Computed values

According to r2SCAN, IrPt₃Si₄ (space group Pm, no. 6) (remark: doubtful: it includes the strain energy of another functional's geometry) has a formation energy of -0.74 eV per atom.
At the PBE level, Ga₂NP (space group P3m1, no. 156) (-0.75% uniaxial strain along [11-20]) shows a lattice constant a of 3.559 Å, a lattice constant c of 17.65 Å, a density of 4.770 g/cm³, a mean distance to the nearest neighbour of 2.097 Å, a shortest distance from N to its first shell of neighbours of 1.965 Å and a longest distance from N to its first shell of neighbours of 2.134 Å.
According to AM05, lead zirconate titanate 50/50 (Pb₂ZrTiO₆) (space group P4mm, no. 99) (-2% biaxial strain in the (001) plane) has a hole mass (harmonic mean over directions) of 0.501 m_e.
In the lab, RuAl (Pm-3m) shows a volume of 13.39 Å³/atom (diffraction). At the PBE level, CsCl-type ruthenium monoaluminide shows a volume of 13.6 Å³ per atom.
According to PBE, TaPbS₂ (space group P6₃/mmc, no. 194) (-2.4% biaxial strain in the (0001) plane) has a strain normal to the (0001) plane of 0.738 %.
According to PBE, CdMn2ZnTe4 (space group R3m) (+0.8% uniaxial strain along [11-20]) has a lattice constant a of 4.515 Å, a lattice constant c of 43.99 Å, a density of 5.091 g/cm³, a mean distance to the nearest neighbour of 2.734 Å, a shortest distance from Zn to its first shell of neighbours of 2.685 Å and a longest distance from Zn to its first shell of neighbours of 2.747 Å.
According to PBEsol, ordered Cd₀.₂Zn₀.₈Se (space group R3m, no. 160) (-1.5% biaxial strain in the (0001) plane, other dimensions held) has a mean distance to the nearest neighbour of 2.436 Å, a shortest distance from Se to its first shell of neighbours of 2.414 Å and a longest distance from Se to its first shell of neighbours of 2.597 Å.
At the PET-OMAD-S+D3(BJ) (machine-learned potential) level, CaMg2Sb2 (space group P-3m1) (+1% uniaxial strain along [11-20], other dimensions held) shows an energy relative to the unstrained cell of 0.704 meV/atom and a uniaxial stress, positive in tension of 0.855 GPa.
In experiments on Li3TaO4 (alloy, Fm-3m), the band gap is 4.65 eV. At the PBE+rVV10L level, trilithium tantalate (Li₃TaO₄) (space group I4/mmm, no. 139) shows a calculated band gap of 1.59 eV.
According to PBE+U, KEuHfNbO₆ (space group F4̄3m, no. 216) has a mean electron effective mass of 0.45 electron masses.
At the PBEsol level, Nb₂CN (space group R3̄m, no. 166) (+0.8% uniaxial strain along [0001]) shows a volume of 11.1 Å³ per atom.
According to MACE-MPA-0 (machine-learned potential), Ni₄AgAuSn₂ (space group P4/mmm, no. 123) (-1.5% biaxial strain in the (001) plane) has an energy relative to the unstrained cell of 0.870 meV/atom and a mean in-plane stress, positive in tension of -0.608 GPa.
According to PBE+D3(BJ), zinc silicon nitride (ZnSiN₂) (space group R3m, no. 160) has a volume of 10.5 Å³ per atom.
At the MACE-MPA-0 (machine-learned potential) level, 1H-CaAlSi (space group P-6m2) (+1.5% biaxial strain in the (0001) plane, other dimensions held) shows a lowest optical phonon at the zone centre (negative if imaginary) of 88.87 cm⁻¹.
At the WC level, WMoS₂Se₂ (space group P3m1, no. 156) (at 0.5 GPa) shows a mean electron effective mass of 0.52 electron masses.
At the PBEsol level, ordered PbS₀.₂₅Se₀.₇₅ (space group P6̄m2, no. 187) (remark: doubtful) shows a mean electronic relative permittivity of 11.57 and a long-wavelength refractive index (mean over directions) of 3.401.
At the SCAN level, Zr₃Mo₂N₅ (space group R3̄m, no. 166) (-1.5% biaxial strain in the (0001) plane) shows a volume of 11.0 Å³ per atom.
According to SevenNet-l3i5 (machine-learned potential), PtPbSi (space group F-43m) has a volume of 21.9 Å³ per atom.
At the PBE level, Zn₂GeSiN₄ (space group Pc, no. 7) (-1% uniaxial strain along [001]) shows a longest distance from N to its first shell of neighbours of 2.076 Å and a mean transverse strain of 0.271 %.
According to PBE, PdNi3Ge2Si2 (space group Pm) (remark: doubtful: it includes the strain energy of another functional's geometry) has a formation energy of -0.38 eV per atom.
At the PBE level, tungsten triselenide (WSe₃) (space group P4/ncc, no. 130) shows a density of 5.325 g/cm³, a mean distance to the nearest neighbour of 2.366 Å, a lattice constant a of 6.240 Å, a lattice constant c of 13.48 Å and a mean distance from the Se site to its first shell of neighbours of 2.432 Å.
Experiment gives unstrained ZnS (10-layer polytype, P63mc) a volume of 19.76 Å³/atom (diffraction). According to PBE, 10H-zinc(II) sulfide (space group P6₃mc, no. 186) (+0.8% biaxial strain in the (0001) plane) has a volume of 20.4 Å³ per atom.
According to PET-OMat-S (machine-learned potential), TiNi₃ (space group Pm3̄m, no. 221) (on the lattice of TiPt3) has a shear modulus (Hill average) of 37.82 GPa, a Young's modulus (Hill average) of 87.19 GPa, an elastic constant C11 of 85.41 GPa, an elastic constant C12 of 20.05 GPa, an elastic constant C44 of 41.70 GPa and a Poisson's ratio (Hill average) of 0.153.
At the PET-OMat-S (machine-learned potential) level, spinel MgTi₂O₄ (-2.4% biaxial strain in the (001) plane) shows a volume of 10.9 Å³ per atom.